DFT results

GW (G0W0 from PBEsol) gives BaMg2La (Fm-3m) a theoretical bandgap of 0.00 eV.
DD-PBE0 gives CsNa2AsSe4 (I-42m) a theoretical bandgap of 2.69 eV.
r²SCAN0 gives wurtzite MgTe (P63mc) (-4.5% uniaxial strain along [11-20]) a theoretical bandgap of 4.23 eV. Experimentally, unstrained MgTe (β, wurtzite, P63mc) has a band gap of 3.49 eV (direct).
r²SCANh gives Rb3BiAs6Se12 (P-3) a theoretical bandgap of 2.32 eV.
HSE06+D3(BJ) predicts that PtSn2Ta2S10 (P-3m1) (cell parameters taken from PtSn2V2S10) has a theoretical bandgap of 0.00 eV.
DFT (r2SCAN) gives LaLuCu2O6 (R32) a theoretical bandgap of 0.00 eV.
WC gives NiAu2Cu5 (Pmmm) (cell parameters taken from NiZn2Cu5) a theoretical bandgap of 0.00 eV.
MS2 gives V5Au7 (C2/m) a theoretical bandgap of 0.00 eV.
DFT-LDA gives Ag2GeS3 (Cmc21) (+2.4% biaxial strain in the (100) plane) a theoretical bandgap of 0.31 eV. In the lab, Ag2GeS3 (Cmc21) shows an optical gap of 2.04 eV (extrapolated as for an indirect gap, at an unstated temperature, by diffuse reflectance, on a polycrystalline sample).
HSE12 gives MnRhCoSi (F-43m) (biaxially strained by -3% in the (001) plane, cell otherwise fixed) a theoretical bandgap of 0.00 eV.
PBEsol+DMFT gives Fe8Co (I4/mmm) a theoretical bandgap of 0.00 eV.
hybrid DFT (HSE06) gives Ag2ScAlSTe3 (P1) a theoretical bandgap of 2.15 eV.
DFT (r2SCAN) gives Co4Ni3Cu (P2/m) a theoretical bandgap of 0.00 eV.
hybrid DFT (HSE06) predicts that RuCo2Ni2Si10 (R3m) (ε_biax = -3.6% in the (0001) plane) has a theoretical bandgap of 0.00 eV.
DFT (PBEsol) predicts that Ti2InAl (P4/mmm) (-0.8% biaxial strain in the (100) plane) has a theoretical bandgap of 0.00 eV.
hybrid DFT (HSE06) predicts that MoAg (Pmma) has a theoretical bandgap of 0.00 eV.
hybrid DFT (HSE06) predicts that Tl2TaSBr5 (I4mm) has a theoretical bandgap of 2.70 eV.
SCAN gives CdAl2O4 (P21/m) (+2% biaxial strain in the (001) plane, other dimensions held) a theoretical bandgap of 2.99 eV.
hybrid DFT (HSE06) predicts that In8As7Sb (P-4m2) (+3.6% biaxial strain in the (001) plane, other dimensions held) has a theoretical bandgap of 0.00 eV.
DFT (r2SCAN) predicts that Pd4CuIn5 (P3m1) (+2% biaxial strain in the (0001) plane) has a theoretical bandgap of 0.00 eV.
HSE06+D3(BJ) gives C6H4ClNO (P21) (+2% biaxial strain in the (100) plane) a theoretical bandgap of 2.19 eV.
GW (G0W0 from r²SCAN) gives Ga2Al3PAs4 (Imm2) a theoretical bandgap of 2.09 eV.
rSCAN gives La2S2HF (P-6m2) (cell parameters taken from La2Se2HF) a theoretical bandgap of 2.52 eV.
DD-RSH-CAM gives Li2PtH6 (Fm-3m) (+1% uniaxial deformation along [110]) a theoretical bandgap of 4.60 eV.
TASK gives tetragonal scheelite BiVO4 (ε_biax = +1.6% in the (001) plane) a theoretical bandgap of 2.91 eV.
hybrid DFT (HSE06) predicts that PbSn2Mg2Te5 (I4mm) has a theoretical bandgap of 0.66 eV.
PBEsol+DMFT predicts that Ir3RuCu2 (P4mm) has a theoretical bandgap of 0.00 eV.
hybrid DFT (HSE06) gives V8O15 (P-1) (+1.5% uniaxial deformation along [010]) (remark: doubtful) a theoretical bandgap of 0.86 eV.
rev-vdW-DF2 gives Hf2ZrNbS8 (P3m1) (-1.6% uniaxial deformation along [1-100]) a theoretical bandgap of 0.00 eV.
hybrid DFT (HSE06) predicts that TaVNi4 (Pmmn) has a theoretical bandgap of 0.00 eV.
hybrid DFT (HSE06) predicts that Nb2Co3Al (P4/mmm) (ε_biax = +4.5% in the (110) plane) has a theoretical bandgap of 0.00 eV.
hybrid DFT (HSE06) gives FrKNaSb (P-3m1) (cell parameters taken from FrRbNaSb) a theoretical bandgap of 0.64 eV.